Computed values

| Crystal | Space group | Case | observed | Functional | Calculated direct band gap [eV] |
|---|---|---|---|---|---|
| monoclinic ordered WSe1.75S0.25 | Cm | under biaxial strain of -1% in the (001) plane | - | PBE0@PBE | 2.312 |
| orthorhombic ordered Cs0.75Rb0.25F | Cmmm | - | - | GGA-PBE | 5.273 |
| tetragonal zirconium(IV) oxide | - | - | ZrO2 (tetragonal, P42/nmc): smallest direct gap 5.87 eV (film, nanostructure, 5 nm layers in Al2O3 nanolaminate, Al2O3 absorption subtracted, optical transmission and reflection) | PBE0@PBE | 6.871 |
| KNbO3 | Pm-3m | - | - | RPBE | 2.150 |
| trigonal Mg2ZnO3 | P-3m1 | -3.6% axial strain along [0001] at fixed cross-section | - | GW (G0W0@PBE) | 5.218 |
| Sn2GeSi3N8 | Pm | -3.6% uniaxial strain along [001], other dimensions held | - | HSE06@PBE | 3.479 |
| hexagonal gallium monophosphide | - | - | GaP (P63mc): band gap 2.19 eV (nanostructure, film, 10 K, photoluminescence excitation) | GW (G0W0@PBE) | 2.142 |
| hexagonal LiBaP | P-6m2 | in the unit cell of LiBaAs | - | rSCAN | 1.016 |